DFT results

monoclinic InAl3P2As2 in Cm, monoclinic; SCAN+rVV10; atomic volume 22.7 Å3/atom
orthorhombic palladium diselenide in Pbca, orthorhombic, uniaxial strain ∥ [100]: +1%; DFT-PBEsol; atomic volume 19.4 Å3/atom [experiment: unstrained PdSe2 (Pbca): volume = 21.20 Å³/atom (diffraction)]